Computed values

PET-MAD-S 1.6 (machine-learned potential) run on Ti₄MoRh₃ (space group P4/mmm, tetragonal) finished: atomic volume = 15.1 Å³/atom
r2SCAN+D3(BJ) run on ordered In₀.₄Al₀.₆N (space group C2, monoclinic) finished: atomic volume = 12.1 Å³/atom
PET-OMat-S (machine-learned potential) run on Cs₂NaCrF₆ (space group Fm3̄m, cubic) finished: atomic volume = 17.4 Å³/atom; vs observed: Cs2NaCrF6 (R-3m): volume 17.06 Å³/atom (diffraction)
DFT-PBEsol run on Zr₃MoV₂Si₃ (space group Amm2, orthorhombic) finished: atomic volume = 16.2 Å³/atom
PET-OMAD-S (machine-learned potential) run on Au₆Sn₂BiSb₃ (space group Amm2, orthorhombic) finished: atomic volume = 23.1 Å³/atom
DFT (r2SCAN) run on MnFe₂F₈ (space group I4̄2m, tetragonal) (remark: not the ground state) finished: atomic volume = 11.5 Å³/atom
DFT (r2SCAN) run on RhCu₃Al₆ (space group P3m1, trigonal) finished: atomic volume = 14.8 Å³/atom
PET-OMat-S (machine-learned potential) run on Hf₂ZrAuN (space group P4/mmm, tetragonal) finished: atomic volume = 17.3 Å³/atom